Computed values

Magnéli phase V5O9 (P-1) by r2SCAN+rVV10 => largest site-resolved magnetic moment 1.28 μB, magnetization 0.59 T, FM stabilisation energy against the most favourable competing order 18 meV per magnetic atom
BaLaO (P4/nmm) by DFT (r2SCAN) (remark: the magnetic order is undecided) => largest site-resolved magnetic moment 0.13 μB, magnetization 0.07 T, spin polarization ratio at the Fermi energy (absolute value) 15 %
Fe3B2 (P4/mbm) by DFT (r2SCAN) => largest site-resolved magnetic moment 2.68 μB, magnetization 1.90 T, spin polarization ratio at the Fermi energy (absolute value) 32 %, FM stabilisation energy against the most favourable competing order 126 meV per magnetic atom
WGa24B7N32 (P1) by DFT (r2SCAN) => largest site-resolved magnetic moment 1.07 μB, magnetization 0.05 T
In3Y9N2 (P-3m1) by r2SCAN+rVV10 (remark: the magnetic order is undecided) => largest site-resolved magnetic moment 0.08 μB, magnetization 0.06 T, spin polarization ratio at the Fermi energy (absolute value) 29 %
Mn4YSi2 (Cmmm) by DFT (r2SCAN) => largest site-resolved magnetic moment 3.45 μB, magnetization 0.00 T, spin polarization ratio at the Fermi energy (absolute value) 0.00 %
Cu4EuP3 (P4/mmm) by r2SCAN+rVV10 (remark: the magnetic order is undecided) => largest site-resolved magnetic moment 6.68 μB, magnetization 0.66 T, spin polarization ratio at the Fermi energy (absolute value) 10 %, FM stabilisation energy against the most favourable competing order 5 meV per magnetic atom
Mn5Ge3 (P6_3/mcm) by DFT (r2SCAN) => largest site-resolved magnetic moment 3.45 μB, magnetization 1.60 T, spin polarization ratio at the Fermi energy (absolute value) 8 %, FM stabilisation energy against the most favourable competing order 14 meV per magnetic atom [measured: ordered moment 2.82 μB (hexagonal D8_8 (Mn5Si3 type), single crystal, for Mn, 2 K, isothermal dc magnetization), saturation magnetisation 1.343 T (bulk material)]
AgSn11O24 (P2/m) by DFT (r2SCAN) => largest site-resolved magnetic moment 0.25 μB, magnetization 0.00 T, FM stabilisation energy against the most favourable competing order -22 meV per magnetic atom
Mn5Ir (Cmmm) by DFT (r2SCAN) (remark: the magnetic order is undecided) => largest site-resolved magnetic moment 3.82 μB, magnetization 0.42 T, spin polarization ratio at the Fermi energy (absolute value) 15 %, FM stabilisation energy against the most favourable competing order -296 meV per magnetic atom
V4CaO9 (P4/n) by r2SCANh => largest site-resolved magnetic moment 0.69 μB, magnetization 0.00 T, FM stabilisation energy against the most favourable competing order -6 meV per magnetic atom
UCCl (C2/m) by r2SCAN+rVV10 => largest site-resolved magnetic moment 1.78 μB, magnetization 0.00 T, spin polarization ratio at the Fermi energy (absolute value) 0.00 %, FM stabilisation energy against the most favourable competing order -79 meV per magnetic atom
Zr7VP16O56 (P-1) by PBE0 (remark: the magnetic order is undecided) => largest site-resolved magnetic moment 0.80 μB, magnetization 0.01 T
paramontroseite VO2 by hybrid DFT (HSE06) => largest site-resolved magnetic moment 0.78 μB, magnetization 0.36 T, FM stabilisation energy against the most favourable competing order 4 meV per magnetic atom
Heusler InMnCu2 by DFT (r2SCAN) => largest site-resolved magnetic moment 3.98 μB, magnetization 0.80 T, spin polarization ratio at the Fermi energy (absolute value) 23 %, FM stabilisation energy against the most favourable competing order 53 meV per magnetic atom [measured: saturation magnetisation 0.77 T (0 K)]
Mo8GaCa7O32 (P1) by r2SCANh (remark: the magnetic order is undecided) => largest site-resolved magnetic moment 0.17 μB, magnetization 0.02 T
Fe14Sr14O39 (P1) by r2SCAN+U (remark: the magnetic order is undecided) => largest site-resolved magnetic moment 3.81 μB, magnetization 0.22 T, spin polarization ratio at the Fermi energy (absolute value) 43 %, FM stabilisation energy against the most favourable competing order -40 meV per magnetic atom
umangite (Cu3Se2) by DFT (r2SCAN) (remark: the magnetic order is undecided) => largest site-resolved magnetic moment 0.12 μB, magnetization 0.07 T, spin polarization ratio at the Fermi energy (absolute value) 25 %, FM stabilisation energy against the most favourable competing order 2 meV per magnetic atom
Zr4CrCa7O16 (Cm) by DFT (r2SCAN) (remark: the magnetic order is undecided) => largest site-resolved magnetic moment 3.11 μB, magnetization 0.13 T, FM stabilisation energy against the most favourable competing order -1 meV per magnetic atom
Nb15RuN16 (Fmm2) by DFT (r2SCAN) (remark: the magnetic order is undecided) => largest site-resolved magnetic moment 1.60 μB, magnetization 0.00 T, spin polarization ratio at the Fermi energy (absolute value) 0.00 %, FM stabilisation energy against the most favourable competing order -1 meV per magnetic atom
SrCo4O8 (R-3m) by DFT (r2SCAN) (remark: the magnetic order is undecided) => largest site-resolved magnetic moment 0.42 μB, magnetization 0.15 T, FM stabilisation energy against the most favourable competing order 0.0 meV per magnetic atom
Mg24Zn4Ni3SnO32 (I4/mmm) by r2SCANh (remark: the magnetic order is undecided) => largest site-resolved magnetic moment 1.65 μB, magnetization 0.04 T, FM stabilisation energy against the most favourable competing order -67 meV per magnetic atom
CoMn5 (Cmmm) by DFT (r2SCAN) => largest site-resolved magnetic moment 3.72 μB, magnetization 0.00 T, spin polarization ratio at the Fermi energy (absolute value) 0.00 %, FM stabilisation energy against the most favourable competing order -212 meV per magnetic atom
PdTiZr (Amm2) by DFT (r2SCAN) (remark: the magnetic order is undecided) => largest site-resolved magnetic moment 0.37 μB, magnetization 0.06 T, spin polarization ratio at the Fermi energy (absolute value) 2 %, FM stabilisation energy against the most favourable competing order 1 meV per magnetic atom